{"compound": "NaSc(SeO3)2", "space_group": "Pnma", "method": "HSE06", "calculated band gap [eV]": 5.47, "experimental value": "optical gap = 5.5 eV (298 K, UV-vis diffuse reflectance)"}
{"compound": "PbHfO3", "space_group": "Pbam", "method": "r2SCAN+D4", "static ε_r": 93.8, "experimental value": "static permittivity = 390 (300 K, at 100 kHz)"}
{"compound": "scheelite-type strontium molybdate(VI)", "method": "r2SCAN0", "static ε_r": 8.9, "experimental value": "static permittivity = 9.49 (ceramic, microwave frequency)"}
{"compound": "CsB3O5", "space_group": "P212121", "system": "on the r2SCAN structure", "method": "r2SCAN with independent particles and HSE06's gap, where absorption reaches 1 per μm", "calculated optical bandgap [eV]": 7.82, "experimental value": "optical gap = 7.42 eV (absorption edge)"}
{"compound": "tongbaite (trichromium dicarbide)", "method": "RPBE", "cell length a [Å]": 5.512, "cell parameter along the b axis [Å]": 2.803, "unit-cell edge length c [Å]": 11.530, "experimental value": "a = 5.533, b = 2.829, c = 11.472 Å (diffraction, on the paper's own axes)"}
{"compound": "antigorite m = 17 (Mg48Si34O85(OH)62)", "method": "r2SCAN+rVV10", "cohesive energy [eV/atom]": 5.29}
{"compound": "FeB-type manganese monoboride", "space_group": "Pnma", "method": "MS2", "cell length a [Å]": 5.504, "cell parameter along the b axis [Å]": 2.944, "unit-cell edge length c [Å]": 4.069, "experimental value": "a = 5.56, b = 2.977, c = 4.145 Å (diffraction, on the paper's own axes)"}
{"compound": "AlB2-type zirconium boride", "method": "vdW-DF3-opt2", "cell length a [Å]": 3.161, "unit-cell edge length c [Å]": 3.534, "experimental value": "a = 3.17, c = 3.53 Å"}